{"formula": "SrHfO3", "sg": "Pnma", "case": "on the r2SCAN structure", "xc": "G₀W₀@PBE", "calculated bandgap [eV]": 6.24, "experiment": "SrHfO3 (Pnma): band gap = 6.1 eV (film, spectroscopic ellipsometry)"}
{"formula": "rock salt LuN", "case": "structure relaxed at the r²SCAN level", "xc": "B3LYP", "calculated bandgap [eV]": 1.31, "experiment": "band gap = 1.6 eV (rock-salt)"}
{"formula": "Ba2GaSe4", "sg": "P21/c", "xc": "HSEsol", "calculated bandgap [eV]": 1.91, "experiment": "band gap = 1.63 eV (UV/vis/NIR diffuse reflectance)"}
{"formula": "β-SrCN2", "sg": "R-3m", "xc": "HSE06+D3", "calculated bandgap [eV]": 4.44}
{"formula": "Ba5Ta4O15", "sg": "P-3m1", "case": "structure relaxed at the r²SCAN level", "xc": "B3LYP", "calculated bandgap [eV]": 4.90, "experiment": "band gap = 3.98 eV (powder, UV-vis diffuse reflectance)"}
{"formula": "cubic KTaO3", "case": "structure relaxed at the r²SCAN level", "xc": "B3LYP", "calculated bandgap [eV]": 3.93, "experiment": "band gap = 3.6 eV (powder, diffuse reflectance absorption spectroscopy)"}
{"formula": "RbY(TeO3)2", "sg": "Pnma", "case": "structure relaxed at the r²SCAN level", "xc": "hybrid DFT (HSE06)", "calculated bandgap [eV]": 4.30}
{"formula": "Mg7Si4O14(OH)2", "sg": "C2", "xc": "B3LYP", "calculated bandgap [eV]": 6.73}